DFT results

Compound, Symmetry, Case, Method, Remark, Result, experiment
InVO₃, R3c, -, DFT (PBEsol), -, density of states within about 0.4 eV of the Fermi level 0.516 states/eV per atom; spin polarisation near the Fermi level 95.64 %; largest spin moment on one atom 1.793 μB, -
Ag₂InGaSe₄, C2, "point defect V_Ga×, referenced to the elemental phases, 32 atoms per supercell, biaxial ε∥ = +2.4% in (110)", DFT (PBEsol), -, defect formation energy 3.4 eV, -
MgBr₂ (magnesium bromide), -, two-dimensional crystal, PBE+D3(BJ), -, calculated band gap 5.0 eV, -
Mo2SSe3, P2/m, "sheet, 1 layer", LAK, doubtful, electron affinity 3.7 eV, -
ZrS2, -, "neutral S-on-Zr antisite in a sheet, 36-atom cell", DFT-LDA, doubtful, electron affinity 5.3 eV, -
Ga₂BAs₃, Imm2, -, DFT (PBE), -, lattice constant a 3.821 Å; lattice constant b 11.52 Å; lattice constant c 5.513 Å; density 5.133 g/cm³; mean distance to the nearest neighbour 2.236 Å; shortest distance between two atoms 2.094 Å, -
(010)-oriented LiSbSe₂ surface, Cm, 11.4-Å-thick slab, SevenNet-0 (machine-learned potential), doubtful, surface energy 0.1 J/m², -
HfZrO₄ (HZO), Pc, -, SevenNet-0 (machine-learned potential), -, energy of formation -3.5 eV per atom, -
PtPb, P6₃/mmc, -, DFT (PBEsol), -, lattice constant a 4.289 Å; lattice constant c 5.472 Å; density 15.32 g/cm³; mean distance to the nearest neighbour 2.783 Å; shortest distance between two atoms 2.736 Å, "a = 4.25, c = 5.46 Å (NiAs type (B8))"
AuGa, Pnma, -, DFT (PBEsol), -, density of states within about 0.2 eV of the Fermi level 0.262 states/eV per atom, -
(010)-oriented zeta-Fe2N-type ditungsten carbide surface, -, 12.1-Å-thick slab, DFT (PBE), -, calculated band gap 0.0 eV, "bulk W2C (orthorhombic, Pbcn): band gap = 0 eV (metallic, no gap)"
In₄GaAlP₆, Pm, "point defect As_P (next to 2 Ga and 2 In), 1 of 12 replaced", PET-OMAD-S (machine-learned potential), -, substitution energy 0.1 eV, -
Ge2SiN4, P21/m, "(010) surface, 7.6 Å film", HSE06@PBE, -, ionization potential 6.7 eV, -
CdCl₂ (cadmium chloride), R3̄m, "two-dimensional crystal, 2L", rev-vdW-DF2, -, cleavage energy 0.2 J/m², -
InAl2N2As, P3m1, "(11-20) surface, 8.7 Å film", DFT-LDA, doubtful: it includes the strain energy of another functional's geometry, surface energy 0.8 J/m², -
Ba₂CuScO₄, P4/mmm, -, DFT (PBEsol), -, lattice constant a 4.110 Å; lattice constant c 7.940 Å, -
AgFeC₂O₆, R3̄, -, DFT (PBE), not the ground state, largest spin moment on one atom 3.808 μB, -
WMoS3Se, Pm, "Br substituting for Se (next to 2 Mo and 1 W), 1 in 4", rev-vdW-DF2, -, calculated widest gap near the Fermi level 0.601 eV; calculated gap between filled and empty levels 0.000 eV, -
Ge₂SeS, Pmc2₁, "two-dimensional crystal, thickness 1 layer", HSE06@PBE, -, calculated band gap 1.8 eV, "bulk Ge2SeS (alloy, Pnma): band gap = 1.38 eV (polarised absorption and photoreflectance)"
ScNi₂Al₃, P3̄m1, -, DFT (PBEsol), -, bulk modulus 121 GPa, -
Sb8Te3Se3, C2/m, -, PET-OMAD-S+D3(BJ) (machine-learned potential), -, bulk modulus 49 GPa, -
NbS₂ (niobium disulfide), P6₃/mmc, "two-dimensional crystal, 3L", PBE+D3(BJ), -, work function 6.1 eV, -
(110)-oriented B1 barium telluride surface, -, 19.7-Å-thick slab, DFT (PBEsol), -, calculated band gap 1.2 eV, -
PbZnO₂, P4mm, "two-dimensional crystal, thickness 1 layer", r2SCAN meta-GGA, -, hole mass (harmonic mean over directions) 0.551 m_e, -
(100)-oriented WMoSi₄ surface, C2/m, 4.0-Å-thick slab, PET-MAD-S 1.6 (machine-learned potential), -, surface energy 2.3 J/m², -
ilmenite-type MgGeO3, R-3, "(11-20) surface, 5.0 Å film", DFT (PBEsol), -, mean distance to the nearest neighbour 1.863 Å; distance between the film's outermost nuclei 4.250 Å; shortest distance between two atoms 1.793 Å, -
Hf2ZrSn3N8, P1, "neutral N vacancy (site 5 of 8), 28-atom cell", DFT (PBEsol), -, mean outward shift of the defect site's first shell of neighbours -0.150 Å; largest shift of a host atom 0.213 Å, -
FeCoNi, -, "thin film exposing the (010) face, roughly 9 angstroms thick, using the ordered phase's crystallographic axes, outermost iron atoms replaced by manganese", DFT (PBEsol), -, work function 4.7 eV, -
SnC, Pnnm, -, r2SCAN meta-GGA, -, density of states within about 0.4 eV of the Fermi level 0.087 states/eV per atom, -
(101̄0)-oriented wurtzite indium nitride surface, -, 15.5-Å-thick slab, HSE06 hybrid DFT, -, calculated smallest direct gap 0.767 eV, "bulk InN (P63mc): band gap = 0.7 eV (300 K, direct)"
BeZn2S2Se, Imm2, "(010) surface, 22.2 Å film", DFT (PBEsol), -, electron affinity 3.3 eV, -
Zn₂SSe, R3m, "point defect V_Zn× (next to 3 S and 1 Se), 28-atom supercell", PBE+D3(BJ), -, calculated widest gap near the Fermi level 2.082 eV; calculated gap between filled and empty levels 0.000 eV, -